Simulation summary

We ran vdW-DF-cx on orthorhombic Te2 W1 (Pmn2₁, No. 31) and found that its unit-cell edge length a is 3.477 Å, its lattice parameter b is 6.259 Å and its unit cell dimension c is 13.997 Å. Experiment gives Te2 W1 (Pmn21) a = 3.496, b = 6.282, c = 14.073 Å (orthorhombic Td, earlier experimental lattice parameter, on the paper's own axes).
We ran DFT-LDA on perovskite YTiO₃ (Pnma, No. 62) and found that its unit-cell edge length a is 5.585 Å, its lattice parameter b is 7.509 Å and its unit cell dimension c is 5.208 Å. As measured, it has a = 5.672 Å (295 K, X-ray diffraction, on the paper's own axes).